Benchmark for C10H8F3NO (P-1)

Volume: calculated: r2SCAN+rVV10 9.31 Å³/atom | lab: 10.44 Å³/atom (273 K, diffraction)